{"formula": "BaAl2HfO6", "sg": "P4/mmm", "xc": "GGA-PBEsol", "lowest optical phonon at the zone centre (negative if imaginary) [cm⁻¹]": -223.0}
{"formula": "tetragonal MgZr2N3Br", "sg": "P4/mmm", "xc": "GGA-PBEsol", "lowest optical phonon at the zone centre (negative if imaginary) [cm⁻¹]": 42.31}
{"formula": "tetragonal vanadium(IV) oxide", "sg": "P4_2/mnm", "case": "cell parameters taken from NbO2", "xc": "GGA-PBEsol", "net magnetic moment [μB/atom]": 0.33}
{"formula": "orthorhombic NiCu", "sg": "Fdd2", "xc": "RPBE", "remark": "doubtful", "density of states within about 0.4 eV of the Fermi level [states/eV per atom]": 1.049, "spin polarisation near the Fermi level [%]": -39.52}
{"formula": "cubic ordered InSb0.75P0.25", "sg": "P-43m", "xc": "PET-OMAD-S (machine-learned potential)", "volume [Å³/atom]": 32.1}
{"formula": "hexagonal tantalum diboride", "sg": "P6_3/mmc", "xc": "MACE-MPA-0 (machine-learned potential)", "volume [Å³/atom]": 9.7, "measured": "TaB2 (P6/mmm): volume = 8.98 Å³/atom (diffraction)"}
{"formula": "CdI2-type hafnium(IV) selenide", "xc": "r²SCAN+rVV10", "hole mass (harmonic mean over directions) [m_e]": 0.396}
{"formula": "AlMoN2", "sg": "P-3m1", "case": "at 1.5 GPa", "xc": "PBE+SOC", "density of states within about 0.2 eV of the Fermi level [states/eV per atom]": 0.278, "mean Fermi velocity [10⁵ m/s]": 6.525}
{"formula": "Al3As2Sb", "sg": "I-4m2", "case": "+1.5% uniaxial strain along [001]", "xc": "r²SCAN", "hole mass (harmonic mean over directions) [m_e]": 0.238, "energy relative to the unstrained cell [meV/atom]": 1.272, "uniaxial stress, positive in tension [GPa]": 1.107}
{"formula": "orthorhombic Ni6GeSi5", "sg": "Pmm2", "case": "(001) in-plane biaxial strain of -3.6%", "xc": "GGA-PBEsol", "volume [Å³/atom]": 11.1}
{"formula": "tetragonal Zr6Mn7Ga8Ge8", "sg": "I4/mmm", "xc": "GGA-PBE", "net magnetic moment [μB/atom]": 0.02}
{"formula": "tetragonal AgSbF2Br2", "sg": "P4mm", "case": "(001) in-plane biaxial strain of +1%", "xc": "PBE+D3(BJ)", "lattice constant a [Å]": 3.916, "lattice constant c [Å]": 8.330, "density [g/cm³]": 5.557, "mean distance to the nearest neighbour [Å]": 2.481, "shortest distance from Sb to its first shell of neighbours [Å]": 2.166, "longest distance from Sb to its first shell of neighbours [Å]": 2.166}
{"formula": "monoclinic ordered SnS1.25Se0.75", "sg": "Cm", "xc": "DFT-LDA", "mean electron effective mass [m_e]": 0.34}
{"formula": "trigonal PbZnTe2", "sg": "P3m1", "xc": "SevenNet-l3i5 (machine-learned potential)", "lowest optical phonon at the zone centre (negative if imaginary) [cm⁻¹]": 17.47}
{"formula": "BiAlS3", "sg": "R3c", "xc": "GGA-PBEsol", "volume [Å³/atom]": 20.9}
{"formula": "trigonal SnSbCl", "sg": "P3m1", "xc": "HSE", "calculated band gap [eV]": 0.00}
{"formula": "rhombohedral In7P5As2", "sg": "R3m", "xc": "WC", "remark": "doubtful: the gap is so narrow that the bands may be inverted", "hole mass (harmonic mean over directions) [m_e]": 0.080}
{"formula": "trigonal NbSbI", "sg": "P3m1", "case": "cell parameters taken from NbAsI", "xc": "GGA-PBE", "density of states within about 0.2 eV of the Fermi level [states/eV per atom]": 0.762, "mean Fermi velocity [10⁵ m/s]": 3.951}
{"formula": "cubic zirconium(III) nitride", "sg": "Fm-3m", "case": "cell parameters taken from TiN", "xc": "GGA-PBEsol", "density of states within about 0.2 eV of the Fermi level [states/eV per atom]": 0.256, "mean Fermi velocity [10⁵ m/s]": 12.28, "shear modulus (Hill average) [GPa]": 259.5, "Young's modulus (Hill average) [GPa]": 686.8, "elastic constant C11 [GPa]": 1479, "elastic constant C12 [GPa]": 232.6, "measured": "unstrained ZrN (NaCl type, Fm-3m): shear modulus = 159 GPa; unstrained ZrN (fcc, Fm-3m): Young's modulus = 510 GPa"}
{"formula": "tetragonal LaPd2Sb2", "sg": "P4/nmm", "case": "+3.38% [110]/[001] shear strain", "xc": "GGA-PBEsol", "remark": "doubtful: the cells may differ in a second way, such as a distortion that only some of them made, so their differences needn't come from the stated change", "density of states within about 0.2 eV of the Fermi level [states/eV per atom]": 0.379}
{"formula": "trigonal ScInGa2O6", "sg": "P-3m1", "case": "(0001) in-plane biaxial strain of +2%", "xc": "GGA-PBE", "calculated band gap [eV]": 2.02}
{"formula": "trigonal titanium monoaluminide", "sg": "P-3m1", "xc": "GGA-PBEsol", "resistivity times mean free path, ρλ (in the basal plane) [10⁻¹⁶ Ω m²]": 8.371, "resistivity times mean free path, ρλ (along c) [10⁻¹⁶ Ω m²]": 29.07}
{"formula": "monoclinic BaNi2As2", "sg": "C2/m", "case": "(001) in-plane biaxial strain of -0.8%", "xc": "PBE+SOC", "density of states within about 0.2 eV of the Fermi level [states/eV per atom]": 0.692}
{"formula": "trigonal YIn2N3", "sg": "P-3m1", "xc": "r²SCAN", "elastic constant C33 [GPa]": 330.9, "elastic constant C44 [GPa]": 83.05, "Poisson's ratio (Hill average)": 0.269, "longitudinal speed of sound in a polycrystal [km/s]": 6.377, "transverse speed of sound in a polycrystal [km/s]": 3.587, "elastic Debye temperature [K]": 501.8}
{"formula": "Ge3N4", "sg": "I-43d", "xc": "GGA-PBEsol", "remark": "doubtful: it includes the strain energy of another functional's geometry", "energy relative to the P63/m structure [meV/atom]": 45.48}
{"formula": "Si3C", "sg": "P3m1", "xc": "r²SCAN", "density of states within about 0.4 eV of the Fermi level [states/eV per atom]": 0.158}
{"formula": "cubic TiAl3N4", "sg": "P-43m", "xc": "rVV10", "net magnetic moment [μB/atom]": 0.09}
{"formula": "BiSbTe3", "sg": "R3m", "xc": "PET-MAD-S 1.6+D3(BJ) (machine-learned potential)", "remark": "without LO-TO splitting", "highest zone-center phonon frequency [cm-1]": 169, "measured": "BiSbTe3 (alloy, R-3m): highest zone-centre phonon = 155.5 cm⁻¹ (Raman)"}
{"formula": "CuPt-ordered In0.5Ga0.5P", "xc": "optB88-vdW", "volume [Å³/atom]": 24.2}
{"formula": "trigonal ordered Mg0.5Zn0.5Se", "sg": "P3m1", "case": "(0001) in-plane biaxial strain of +2.4%", "xc": "HSE", "calculated smallest direct gap [eV]": 2.368}
{"formula": "tetragonal Cu2InAlTe4", "sg": "I-4", "case": "under uniaxial strain of +2.4% in the [110] direction", "xc": "DFT-LDA", "mean electron effective mass [m_e]": 0.05}
{"formula": "HfZrN2", "sg": "P-6m2", "case": "-1% uniaxial strain along [0001]", "xc": "r²SCAN", "lattice constant a [Å]": 3.165, "lattice constant c [Å]": 21.59, "density [g/cm³]": 10.55, "mean distance to the nearest neighbour [Å]": 2.265, "shortest distance from N to its first shell of neighbours [Å]": 2.252, "longest distance from N to its first shell of neighbours [Å]": 2.291}